crystal, space group, theory, remark, calculated band gap [eV], measured
AgPd7O12, P2/m, DFT-r2SCAN, -, 0.0, -
Ti5Fe4Tl2 intermetallic, "Cmmm, no. 65", DFT-r2SCAN, -, 0.0, -
Nb3Mg2Pb4SbO20, "Amm2, no. 38", DFT-HSE06, -, 1.0, -
Mg2PI, "P-3m1, no. 164", DFT-HSE06, -, 3.1, -
PbO, P4/nmm, DFT-HSE06, -, 2.2, "band gap 1.8 eV (tetragonal alpha-PbO (litharge), single crystal, reflectivity)"
Hf2Te (hafnium telluride), "C2/m, no. 12", r2SCAN+rVV10, -, 0.0, -
BIBO (BIBO), -, DFT-HSE06, -, 5.4, band gap 4.55 eV (single crystal)
Zn3W3O8 (zinc tungsten oxide), "R3m, no. 160", DFT-r2SCAN, -, 1.1, -
Mg2SeS, "P-6m2, no. 187", DFT-HSE06, -, 3.6, -
K2TiS3, C2/c, DFT-HSE06, -, 2.1, -
CdZnSn2O6 (cadmium zinc tin oxide), "R3, no. 146", DFT-HSE06, -, 3.0, -
Al6Ag2AsP3S4, "Pm, no. 6", DFT-HSE06, -, 2.8, -
NaCs2AsO3, "P213, no. 198", DFT-HSE06, -, 3.7, -
SrEr2Te4 (strontium erbium telluride), "Pnma, no. 62", DFT-HSE06, 4f levels left out, 1.4, -
Al2PuN3 (aluminum plutonium nitride), "Cmc21, no. 36", DFT-r2SCAN, -, 0.6, -
ZnNiBr4, Cmcm, DFT-HSE06, -, 3.0, -